Simulation summary

Mn4Co8Ge3Si (R-3m) was studied in r²SCAN, where its mean atomic volume equals 11 Å³/atom.

Within r²SCAN, CaTi2O4-type Fe3O4 (external pressure of 15 GPa) (remark: not the ground state) is found to have a mean atomic volume of 9 Å³/atom. In experiments on Fe3O4 (Fd-3m) at ambient pressure, the volume is 10.51 Å³/atom (14 K, diffraction).

ZrRuCoIn (#216) was studied in HISS, where its mean atomic volume equals 16 Å³/atom.

Within BLYP, MgZn3Se3Te (#38) is found to have a mean atomic volume of 28 Å³/atom.

TiW8 (#139) was studied in EAM (force field), where its mean atomic volume equals 16 Å³/atom.

Within TM, CdAlCl5 (#71) is found to have a mean atomic volume of 24 Å³/atom.

Within r²SCAN, Ca2MoSeO8 (#82) is found to have a mean atomic volume of 13 Å³/atom.

Ba2AuAg3Ge4 (#115) was studied in r²SCAN, where its mean atomic volume equals 23 Å³/atom.